Within r2SCAN meta-GGA, ordered Sn$_{0.5}$Ge$_{0.5}$Te [P2$_{1}$/m] is found to have a ΔH$_{f}$ of -0.12 eV/atom.
Within r2SCAN+rVV10, Co$_{2}$ZnSe$_{4}$ [C2/m] is found to have a magnetization M of 0.00 μB per atom.
GaZnCu$_{2}$Si$_{2}$P$_{3}$S$_{3}$ [P3$_{1}$] (carriers: electrons) was studied in HSE06 with spin-orbit coupling where it matters, at 300 K, where its HSE06 electron DOS mass equals 1.95 mₑ.
ordered Mg$_{0.5}$Hg$_{0.125}$Cd$_{0.375}$ [I4/mmm] was studied in r2SCAN meta-GGA, where its ΔH$_{f}$ equals -0.13 eV/atom.
Within Boltzmann equation in r2SCAN+U, with Mg's mass set to 58.7, NiMgO$_{2}$ [R$\bar{3}$m] (temperature: 300, grain: 20, mass of: Mg, mass: 58.7) is found to have an average frequency-normalised phonon broadening at room temperature from Boltzmann transport in r2SCAN+U with a modified mass for one element of 1.66 %, a coherence fraction κ$_{C}$/κ$_{L}$ at room temperature (r2SCAN+U, BTE, one element's mass changed) of 0.99 %, a four-phonon scattering fraction for heat-carrying phonons at room temperature (BTE, r2SCAN+U, one element's mass changed) of 5.6 % and a mean free path Λ$_{50}$ at which the normalised cumulative κ$_{lat}$ reaches 0.5 (r²SCAN+U BTE, one element's mass modified, T = 300 K) of 76.4 nm.
Within r2SCAN meta-GGA, Be$_{4}$Hf$_{3}$LuGe$_{3}$Si [P$\bar{6}$m2] is found to have a cell volume per atom of 14.9 A^3/atom.
LiCdBSe3 [Cc] was studied in r2SCAN+rVV10, where its D$_{calc}$ equals 4.69 g/cm^3, its formation energy with respect to competing phases equals 48 meV/atom and its E$_{coh}$ per atom equals 3.52 eV/atom.
Ag$_{8}$SF$_{6}$ [R$\bar{3}$] was studied in r2SCAN meta-GGA, where its ΔH$_{f}$ equals -0.97 eV/atom.
lithium tantalate [Pnna] was studied in HSE06 hybrid DFT, where its theoretical electronic band gap equals 4.72 eV. When LiTaO3 (R3c) is measured, the band gap is 4.53 eV (powder, diffuse reflectance).
Within r2SCAN meta-GGA, diaspore (aluminum oxyhydroxide) is found to have a ΔH$_{f}$ of -2.50 eV/atom. When it is measured, the formation enthalpy is -1000 kJ/mol, or -2.591 eV/atom (α, orthorhombic, 298.15 K).
Within HSEsol, AlAuMgS$_{3}$ [R3m] is found to have a theoretical electronic band gap of 1.62 eV.
Within HSEsol, GaLaN$_{2}$ [P3$_{1}$21] is found to have a magnetization M of 0.00 μB per atom.
InNaSb$_{2}$ [Pca2$_{1}$] was studied in HSE06 hybrid DFT, where its theoretical electronic band gap equals 1.25 eV.
Within HSE06 hybrid DFT, TiO2 [Pbcn] is found to have a high-frequency dielectric constant of 5.98, a wavenumber of the lowest optical phonon at the Γ point of 42 cm^-1 and a wavenumber of the highest vibrational mode at the Brillouin zone center with TO–LO splitting of 844 cm^-1. Experimentally, TiO2 (rutile, P42/mnm) has an electronic permittivity of 7.37 (weighted mean over directions).
Sc$_{2}$LuNdO$_{6}$(001) [P2$_{1}$/m] was studied in r2SCAN meta-GGA, where its E$_{surf}$ equals 1.56 J/m^2.
Within a learned potential, quasi-harmonic to first order, on a structure that the potential relaxed and DFT didn't, MnMgO$_{2}$ [R$\bar{3}$m] is found to have an average linear thermal expansion coefficient at room temperature (machine-learning potential) of 11.3 10⁻⁶/K, a mean α$_{L}$ (ML potential, 300–1000 K) of 13.2 10⁻⁶/K, a mean Grüneisen constant at room temperature using a machine-learned force field of 1.66, an α$_{V}$ K$_{T}$ (300 K, ML potential) of 5.44 MPa/K, a lattice thermal expansion coefficient (1/a)(da/dT) at room temperature with an ML potential of 11.4 10⁻⁶/K and a linear thermal expansion coefficient along the b axis at room temperature from a machine-learned potential of 11.4 10⁻⁶/K.
BiCu4Ti2TaO12 [P1] was studied in r2SCAN+U, where its bulk elastic modulus equals 176 GPa.
AuAgSiSe$_{3}$ [P2$_{1}$/c] was studied in AMSET without the carriers' screening of phonons (r2SCAN's bands fitted to HSE06's, with spin-orbit coupling), where its electron mobility at 600 K (AMSET) equals 10 cm² V⁻¹ s⁻¹, its maximum n-type power factor at 600 K (AMSET) equals 13.3 μW/(cm K²), its Seebeck coefficient calculated with AMSET at 600 K and an electron concentration of 10¹⁹ cm⁻³ equals -473 μV/K, its peak n-type ZT at 600 K with an assumed lattice thermal conductivity equals 0.54, its μ$_{e}$ (AMSET, 600 K, second-best axis) equals 2 cm² V⁻¹ s⁻¹ and its intrinsic electron–polar-phonon scattering rate at 600 K equals 190.3 per ps.
Within r2SCAN meta-GGA, UPdS2 [#14] is found to have a theoretical electronic band gap of 0.30 eV.
SnBaGeAs$_{2}$ [P4$_{2}$mc] (temperature: 300, bands: hse06, carriers: electrons, doping: 19) was studied in r2SCAN's bands fitted to HSE06's (with spin-orbit coupling), where its E$_{CBM}$ − E$_{VBM}$ of the bands used (HSE06+SOC) equals 0.87 eV.
Within r2SCAN, with a core hole, PdSc$_{2}$Ge$_{3}$ [P6$_{3}$/mmc] is found to have an average Pd 3d5/2 core-electron binding energy (CEBE) in the core-hole approach of 337.23 eV and a maximum Pd 3d5/2 BE difference between sites of 0.00 eV.
RbCoTe2 [P-3m1] was studied in r2SCAN meta-GGA, where its magnetization M equals 0.00 μB per atom.
Cu$_{2}$GeO$_{3}$ [Pmmn] was studied in r2SCAN+U+rVV10, where its bulk elastic modulus equals 116 GPa.
Within r2SCAN+rVV10, cubic zirconia is found to have a magnetization M of 0.00 μB per atom.